DFT results

Compound  Space group  Case  Functional  Remark  Result  expt.
Li$_2$PbGeS$_3$Se  #8  +1% biaxial strain parallel to (010)  r2SCAN  -  mean electronic relative permittivity 6.829; long-wavelength refractive index (mean over directions) 2.613  -
La$_2$Sc$_3$In$_2$N$_7$  #160  cell parameters taken from Y$_2$Sc$_3$In$_2$N$_7$  PBEsol  doubtful  mean electronic relative permittivity 11.81; long-wavelength refractive index (mean over directions) 3.437  -
Cs2SICl3Br2  Fmm2  -  r2SCAN  -  mean electronic relative permittivity 3.958; long-wavelength refractive index (mean over directions) 1.989  -
RbLiZnS$_2$  #15  -  r2SCAN  -  mean electronic relative permittivity 4.011; long-wavelength refractive index (mean over directions) 2.003  -
cubic perovskite lithium metatantalate  -  -  BLYP  -  mean electronic relative permittivity 5.126; long-wavelength refractive index (mean over directions) 2.264; birefringence (extraordinary less ordinary index) 0.000  LiTaO3 (R3c): electronic permittivity = 4.73 (single crystal, at 500 nm, in the basal plane, square of index near 500 nm, not long-wavelength limit), refractive index = 2.18 (single crystal, at 633 nm, listed as n0), size of the birefringence = 0.002 (stoichiometric, negative sign)
BaCa$_2$Bi$_2$  #164  -  r2SCAN  -  mean electronic relative permittivity 7.803; long-wavelength refractive index (mean over directions) 2.793  -
gallium(II) oxide (GaO)  #71  -  r2SCAN+D3(BJ)-ATM  -  mean electronic relative permittivity 4.468; long-wavelength refractive index (mean over directions) 2.114  -
Be$_2$Cd$_2$ZnHgS$_6$  #8  -  PBEsol  doubtful  mean electronic relative permittivity 6.561; long-wavelength refractive index (mean over directions) 2.561  -
Ba$_3$HfZrTiO$_9$  #156  -  LDA  -  mean electronic relative permittivity 5.363; long-wavelength refractive index (mean over directions) 2.316; birefringence (extraordinary less ordinary index) -0.005  -
KNaZn$_2$P$_2$  #99  -  PBEsol  doubtful  mean electronic relative permittivity 8.916; long-wavelength refractive index (mean over directions) 2.986  -
BaPb3S4  Cmmm  -0.8% uniaxial strain along [010]  r2SCAN  doubtful  mean electronic relative permittivity 9.914; long-wavelength refractive index (mean over directions) 3.149  -
Cd$_2$Zn$_2$Se$_3$Te  #6  -  PBEsol  doubtful  mean electronic relative permittivity 7.957; long-wavelength refractive index (mean over directions) 2.821  -
BeCd$_3$S$_2$Se$_2$  #160  ε$_{biax}$ = +1% in the (10$\bar{1}$0) plane, all other strains zero  PBEsol  doubtful  mean electronic relative permittivity 6.816; long-wavelength refractive index (mean over directions) 2.611  -
Rb2AcYS4  P2/m  -  r2SCAN  -  mean electronic relative permittivity 4.229; long-wavelength refractive index (mean over directions) 2.057  -
CsRb$_3$Br$_3$I  #38  -  r2SCAN  -  mean electronic relative permittivity 2.480; long-wavelength refractive index (mean over directions) 1.575  -
CsRbK2ZnP2  R3m  -  PBEsol  doubtful  mean electronic relative permittivity 4.909; long-wavelength refractive index (mean over directions) 2.216  -
SnZn$_3$Se$_3$Te  #156  -  PBEsol  doubtful  mean electronic relative permittivity 9.792; long-wavelength refractive index (mean over directions) 3.129  -
disodium diselenide (NaSe)  #2  -  PBEsol  doubtful: two programs disagree under PBEsol  mean electronic relative permittivity 8.155; long-wavelength refractive index (mean over directions) 2.856  -
alpha-strontium metasilicate  #15  -  r2SCAN+D3(BJ)  -  mean electronic relative permittivity 2.635; long-wavelength refractive index (mean over directions) 1.623  refractive index = 1.634 (at 656 nm, greatest principal value, immersion method)
KLi2SbSe4  I-42m  -  r2SCAN+D3(BJ)  -  mean electronic relative permittivity 4.994; long-wavelength refractive index (mean over directions) 2.235  -
CdHgMg5S7  R3m  -  PBEsol  doubtful  mean electronic relative permittivity 5.048; long-wavelength refractive index (mean over directions) 2.247  -
Ba$_2$CaC$_3$N$_6$  #12  -  PBEsol  -  mean electronic relative permittivity 3.422; long-wavelength refractive index (mean over directions) 1.850  -
K$_2$HgBr$_3$Cl  #8  -  PBEsol  -  mean electronic relative permittivity 3.582; long-wavelength refractive index (mean over directions) 1.893  -
CaSiTeO$_6$  #188  +4.5% strain along the [0001] axis, no transverse cell relaxation  HLE16  -  mean electronic relative permittivity 2.995; long-wavelength refractive index (mean over directions) 1.731; birefringence (extraordinary less ordinary index) -0.181  -